| Compound | Space group | Method | Result | expt. |
|---|---|---|---|---|
| MgPtO3 (magnesium platinum oxide) | R3c | r²SCAN | formation energy -1.6 eV per atom | - |
| TlSb5S8 | Pc | r2SCAN+rVV10 | density 4.94 g/cm³; energy above competing phases -1 meV/atom; cohesive energy 3.27 eV/atom | density 5.07 g/cm³ (directly measured density) |
| KScW2O8 | P-3m1 | r²SCAN | magnetic moment 0.0 μB per atom | - |
| PbBi2OS3 | P4/nmm | r2SCAN+rVV10 | volume 23 Å³ per atom | - |
| YbIn2Te3 (ytterbium indium telluride) | I4/mmm | the Hubbard-I limit (on PBEsol, with multiplets scaled to measurement) | f ion's valence in the Hubbard-I limit 2 | - |
| Sc2Se3 | C2/m | HSE06+D3 | magnetic moment 0.0 μB per atom | - |
| La-Ni-Rh compound LaNi3Rh2 | Cmmm | GGA-PBEsol | rise of the phonon-limited resistivity with temperature at 300 K 0.36 % per K | - |
| AgSr2PI2 | P63/mmc | r2SCAN+rVV10 | density 4.78 g/cm³; energy above competing phases 37 meV/atom; cohesive energy 3.64 eV/atom | - |